Na2SO3 (P-3): theory against experiment

Cohesive energy
- lab: 2364 kJ/mol, or 4.0835 eV per atom (enthalpy of atomisation at 298 K)
- calculated, RPA, on the r2SCAN structure: 3.86 eV/atom
- calculated, AFQMC, on the r2SCAN structure: 4.07 eV/atom
- calculated, r²SCAN: 4.08 eV/atom
- calculated, r2SCAN+rVV10: 4.17 eV/atom
- calculated, diffusion Monte Carlo, on the r2SCAN structure: 4.03 eV/atom

Density
- lab: 2.633 g/cm³ (given as specific gravity)
- calculated, r²SCAN: 2.69 g/cm³
- calculated, optB86b-vdW: 2.65 g/cm³
- calculated, HSE: 2.62 g/cm³
- calculated, HSE06+D3: 2.79 g/cm³
- calculated, r2SCAN+U+rVV10: 2.74 g/cm³
- calculated, r2SCAN+rVV10: 2.74 g/cm³

Volume
- lab: 13.10 Å³/atom (diffraction)
- calculated, GGA-PBEsol: 13.17 Å³/atom
- calculated, PET-OMATPES (a learned potential that was trained on r2SCAN), at its own relaxed structure and not DFT's: 12.77 Å³/atom
- calculated, r2SCAN+U+rVV10: 12.72 Å³/atom
- calculated, vdW-DF-cx: 13.37 Å³/atom
- calculated, MACE-MPA-0 (a learned potential that was trained on PBE), at its own relaxed structure and not DFT's: 14.06 Å³/atom
- calculated, HSE: 13.29 Å³/atom
- calculated, r2SCAN0: 12.75 Å³/atom
- calculated, LDA: 12.26 Å³/atom
- calculated, LAK: 12.71 Å³/atom
- calculated, PET-OMat (a learned potential that was trained on PBE), at its own relaxed structure and not DFT's: 13.7 Å³/atom
- calculated, HSE06+D3: 12.49 Å³/atom
- calculated, PBE0: 13.26 Å³/atom
- calculated, GGA-PBE: 13.81 Å³/atom
- calculated, r²SCAN: 12.98 Å³/atom

Lattice constant c
- lab: 6.133 Å
- lab: 6.152 Å (hexagonal)
- lab: 6.14 Å (G3_2)
- lab: 6.13 Å (G3_2)
- calculated, GGA-PBE: 6.248 Å
- calculated, LAK: 6.001 Å
- calculated, GGA-PBEsol: 6.109 Å
- calculated, SCAN: 5.999 Å
- calculated, HSE: 6.15 Å
- calculated, PBE0: 6.141 Å
- calculated, optB88-vdW: 6.067 Å
- calculated, MS2: 6.066 Å
- calculated, B3LYP: 6.202 Å
- calculated, LDA: 5.91 Å
- calculated, HSEsol: 6.047 Å
- calculated, AM05: 6.217 Å
- calculated, r²SCAN: 6.053 Å
- calculated, optB86b-vdW: 6.074 Å

Lattice constant a
- lab: 5.451 Å (hexagonal)
- lab: 5.459 Å (single crystal, X-ray diffraction)
- lab: 5.45 Å (G3_2)
- calculated, HSE: 5.473 Å
- calculated, PBE0: 5.47 Å
- calculated, r2SCAN+D3: 5.42 Å
- calculated, LDA: 5.361 Å
- calculated, r2SCAN+rVV10: 5.426 Å
- calculated, revPBE+D3: 5.489 Å
- calculated, GGA-PBE: 5.535 Å
- calculated, rev-vdW-DF2: 5.482 Å
- calculated, revPBE: 5.619 Å
- calculated, r²SCAN: 5.45 Å
- calculated, vdW-DF2: 5.536 Å
- calculated, GGA-PBEsol: 5.466 Å
- calculated, SCAN: 5.417 Å
- calculated, B3LYP: 5.498 Å

Formation energy
- lab: -260.6 kcal/mol, or -1.883 eV/atom (formation enthalpy, hexagonal)
- lab: -263.1 kcal/mol, or -1.902 eV/atom (formation enthalpy, 298 K)
- calculated, GGA-PBE: -1.662 eV/atom
- calculated, PBE+D3: -1.75 eV/atom
- calculated, r²SCAN: -1.813 eV/atom
- calculated, r2SCAN+rVV10: -1.852 eV/atom
- calculated, revTPSS: -1.664 eV/atom
- calculated, PET-OMat (a learned potential that was trained on PBE), at its own relaxed structure and not DFT's: -1.68 eV/atom
- calculated, GGA-PBEsol: -1.731 eV/atom
- calculated, PET-MAD (a learned potential that was trained on r2SCAN), at its own relaxed structure and not DFT's: -1.821 eV/atom
- calculated, vdW-DF3-opt2: -1.792 eV/atom
- calculated, HSE: -1.712 eV/atom
- calculated, LDA: -1.93 eV/atom
- calculated, PET-OMATPES (a learned potential that was trained on r2SCAN), at its own relaxed structure and not DFT's: -1.824 eV/atom
- calculated, PBE0: -1.72 eV/atom
- calculated, BEEF-vdW: -1.69 eV/atom